DFT results

Formula & Symmetry & Case & experimental value & Functional & Remark & Result \\
\hline
COOH/Ir(211) & - & - & - & RPBE//rev-vdW-DF2 & the same calculation in rev-vdW-DF2 missed its lab check & formation energy referenced to gas-phase H$_{2}$O, CH$_{4}$ and H$_{2}$ 1.33 eV \\
gaseous Ru(C4H6)(CO)2 & - & name: (butadiene)dicarbonylruthenium & - & B2GP-PLYP-D3(BJ)//ωB97X-D3(BJ) & not checked against measurements & IP_vert 8.35 eV; ionization energy (adiabatic) 7.42 eV; vertical electron affinity (VEA) 0.98 eV; EA (adiabatic) 1.32 eV; anion VDE 1.55 eV \\
SiO$_{2}$/Si(001) & - & Si atom (bonded to 3 O at 1.62 to 1.64 Å and 1 Si at 2.57 Å; 1.3 Å from the defect's centre; 1.2 Å into the amorphous SiO2 from the interface) at an O vacancy (charge 0; 0.5 Å into the amorphous SiO2 from the interface) in a stack & - & PBEsol ΔSCF on HSE06 geometries & atoms' shifts narrowly missed their lab check; one small model of the interface; the frozen core made Si's shifts 12% too large in test molecules & Si 2p core-level shift (CLS) referenced to the same atom in the defect-free cell -0.83 eV; Si 2p chemical shift due to initial-state effects, relative to the same atom in the defect-free system 0.02 eV; Si 2p chemical shift due to final-state effects, relative to the same atom in the defect-free system -0.85 eV \\
orthorhombic Co1 Hf1 P1 & Pnma, #62 & axes b < a < c & a = 6.295, b = 3.668, c = 7.175 Å (on the paper's own axes) & DFT (r2SCAN) & - & a-axis length 6.240 angstrom; b lattice parameter 3.652 angstrom; lattice parameter c 7.048 angstrom \\
gas-phase dissociative electron attachment e⁻ + In(C5Me5) → In⁻ + C5Me5 & - & - & - & ωB97M-V//ωB97X-D3(BJ) & not checked against measurements; an atom's spin-orbit lowering may be too small & 0 K thermochemical threshold energy 2.59 eV \\
the gas-phase reaction NiI2 → NiI + I & - & - & - & a collision-limit estimate on ωB97M(2)//PBE0-D3(BJ) & not checked against measurements; spin-orbit coupling is treated only roughly & upper bound on log10(k∞/s⁻¹) at 200 °C -8.2; upper bound on log10(k∞/s⁻¹) at 300 °C -3.9; upper bound on log10(k∞/s⁻¹) at 400 °C -0.9 \\
(0001) surface of β-Si$_{3}$N$_{4}$ bearing 6.0 Si-H bonds and 6.0 NH groups per square nanometer & - & reaction Si-H* + HfCl4 → Si-Cl* + HfHCl3, 1.50 nm² cell & - & HSE06-D3(BJ)//r2SCAN+rVV10 & r2SCAN+rVV10 missed its lab check on barriers & ΔE‡ (from the adsorbed state) 1.53 eV; energy of the transition state with respect to the separated reactants 0.64 eV \\
missing-atom defect in the (310) surface of a bcc W crystal & - & in a larger cell of 156 sites, ideal cut & - & RPBE & not checked against measurements & formation energy relative to the bulk 0.20 eV \\
polar orthorhombic (Pca21) ZrO2 & - & stress-free, single domain, axis 1 the long one and 3 along the polarization as counted from fluorite & - & DFT (r2SCAN) & not checked against measurements & d33 piezoelectric coefficient -1.9 pm/V; d31 piezoelectric coefficient -3.8 pm/V; d32 piezoelectric coefficient -3.0 pm/V; d15 piezoelectric coefficient -3.6 pm/V; d24 piezoelectric coefficient 8.5 pm/V; film piezoelectric modulus d33,f under substrate clamping, along c -3.90 pm/V \\
h-BN & - & B-site In & - & r2SCAN+rVV10 with HSE06 band edges & the host's gap may be too narrow & donor level (+/0) above E$_{v}$ 0.86 eV; donor level (+/0) below E$_{c}$ 4.66 eV \\
In$_{2}$O$_{3}$ (amorphous) & - & O atom (neighbours In at 2.05 Å (which has 5 O), In at 2.09 Å (5 O), In at 2.17 Å (5 O); 2.78 Å from the defect) at an O vacancy (charge +2; the missing O was bonded to 4 In; nearest metals In at 2.1 Å, In at 2.2 Å, In at 2.9 Å, In at 3.0 Å and In at 3.9 Å), 1 eV broadening, energy scale calibrated to ZnO's measured peak & - & r2SCAN with half a core hole & not checked against measurements; a learned potential made the glass & O K-edge σ$_{abs}$ at peak 1 of 2 1.33 Mb; σ$_{peak}$ (O K-edge, 2nd of 2 peaks) 0.90 Mb \\
Pca2₁ Hf$_{0.5}$Zr$_{0.5}$O$_{2}$ with 6.25% Ti on the cation sites & - & clamped to the polar phase's (111) plane at -2% biaxial strain, in its own lowest orientation, one quasi-random Hf15Zr15Ti2O64 cell & - & DFT (PBEsol) & not checked against measurements & shortest pseudocubic lattice parameter 4.987 angstrom; middle pseudocubic lattice parameter 5.001 angstrom; longest pseudocubic lattice parameter 5.185 angstrom \\
the gas-phase reaction SiMe3(NEt2) + HF → SiMe2F(NEt2) + CH4 & - & - & - & PBE0-D3(BJ) & - & reaction enthalpy at 298 K -154.0 kJ/mol; entropy of reaction, ΔS$_{rxn}$ (T = 298 K, P = 1 bar) -3 J/(mol K) \\
amorphous ternary oxide containing indium and zinc in a mole ratio of 5 to 1 & - & In atom (bonded to 5 O; 3.94 Å from the defect) at interstitial H (charge -1; as a hydroxyl; nearest metals In at 2.6 Å, In at 2.7 Å, In at 2.8 Å, In at 2.9 Å and In at 2.9 Å) & - & LAK on r2SCAN geometries & such values missed their lab check, which had only other elements; a learned potential made the glass; it may ionize in a larger cell; metals trap two of the electrons, and in HSE06 such forms are almost never as stable as charge +1; includes a lasting rearrangement of the glass & ¹¹⁵In nuclear quadrupole coupling constant (C_Q) 97 MHz \\
(0001)-oriented α-quartz (SiO$_{2}$) with 9.7 × 10¹⁴ geminal surface hydroxyls per cm² & - & etch step (*O)SiF3 + Cl2(g) → *OCl + SiClF3(g) (Cl2 breaking the last Si-O back bond; once the site has reacted with 1 HF), 1.44 nm² cell & - & HSE06-D3(BJ)//r2SCAN+rVV10 with a CCSD(T) cluster correction & r2SCAN+rVV10 missed its lab check on barriers; a lower path may exist & intrinsic activation barrier (referenced to the adsorbed reactants) 3.58 eV; energy of the transition state with respect to the infinitely separated reactants 3.39 eV; reverse activation energy relative to the adsorbed products 2.15 eV; overall reaction barrier, taken as the greatest climb from any state to a later one on the energy profile including desorption 3.58 eV \\
bare Si$_{0.5}$Ge$_{0.5}$(100) slab with surface dimers buckled in a p(2 × 2) pattern & - & surface Ge atom (bonded to 3 Si, and to Si of the adsorbate; 0.5 Å below the adsorbate-free surface's top heavy atom) beside reacted SiHCl3 (split into Cl2HSi (on Ge) and Cl (on Si)), coverage 0.82 per nm² & - & r2SCAN ΔSCF on r2SCAN+rVV10 geometries & its lab check passed, but had no case like this; one random arrangement of the alloy; a 3p hole stands in for the 3d one; other products may be lower & Ge 3d5/2 BE (vs. E$_{vac}$ of the adsorbate-free surface, one-point calibration to experiment) 34.11 eV; XPS chemical shift of Ge 3d5/2 from the substrate component 0.19 eV; initial-state contribution to the Ge 3d5/2 core-level shift relative to the substrate peak 0.08 eV; ΔBE_final(Ge 3d5/2) vs. substrate peak 0.11 eV \\